DFT-LDA run on NiSn₂ in Fm3̄m, No. 225 finished: ΔHf = -0.24 eV/atom
r²SCAN run on Y₃In in P4/mmm, No. 123 finished: resistivity ρ at 300 K = 86.5 uOhm cm
HISS+SOC run on Cu₃Ni₃Sn₂ in Fmmm, No. 69, ε_biax = -3% in the (100) plane finished: calculated E_gap = 0.00 eV
GGA-PBEsol run on KMgCuS₂ in P2/c, No. 13, applied [001]–[010] shear of +4.5% finished: strain-induced change in total energy = 2.339 meV per atom, shear component of the stress tensor = 0.726 GPa
MS2 run on LuSc₃N₄ in P6̄m2, No. 187 finished: volume per atom = 14.0 Å3/atom
HSE run on Ta₂VMoGa₂ in P4̄m2, No. 115, constrained to the Hf₂VMoGa₂ lattice finished: DOS near EF (about ±0.2 eV) = 0.274 states/eV per atom
r²SCAN run on La3Zn3SiGe2 in R32 finished: ΔHf = -0.77 eV/atom
r2SCAN+D3(BJ) run on Li₂H₆S₃O in Cm, No. 8 (remark: doubtful) finished: orientationally averaged effective hole mass (harmonic average) = 2.084 m0
HSE run on Mg₂SnZnO₄ in Pmm2, No. 25 finished: calculated E_gap = 1.67 eV
r²SCAN run on zinc-blende mercury(II) selenide in F4̄3m, No. 216, ε_biax = +1% in the (110) plane finished: density = 7.781 g cm⁻³, average nearest-neighbor distance = 2.686 Å, distance from selenium to the closest atom in its first coordination shell = 2.686 Å, maximum distance from Se to its first-shell neighbors = 2.687 Å, strain along the (110) plane normal = -1.053 %; vs experiment: unstrained HgSe (F-43m): density 8.25 g/cm³ (300 K)
rSCAN run on ZnAlPSe in R3m, No. 160 (remark: doubtful: it includes the strain energy of another functional's geometry) finished: ΔHf = -0.79 eV/atom
SevenNet-0 (machine-learned potential) run on Ba₂ZnSi in Amm2, No. 38 finished: ΔHf = -0.41 eV/atom
evGW0@r2SCAN run on Sr₂PbO₄ (strontium orthoplumbate) in Pbam, No. 55 finished: calculated direct band gap = 2.817 eV; vs experiment: band gap 1.75 eV (orthorhombic Pbam, powder, 300 K, UV-Vis diffuse reflectance)
GGA-PBEsol run on TiW3 in P2/m finished: calculated E_gap = 0.00 eV
PET-MAD-S 1.6 (machine-learned potential) run on Hf3ZrCN3 in Immm finished: bulk modulus B = 230 GPa
HSE run on L12 CrPd₃, -1.5% axial strain in the [001] direction finished: calculated E_gap = 0.00 eV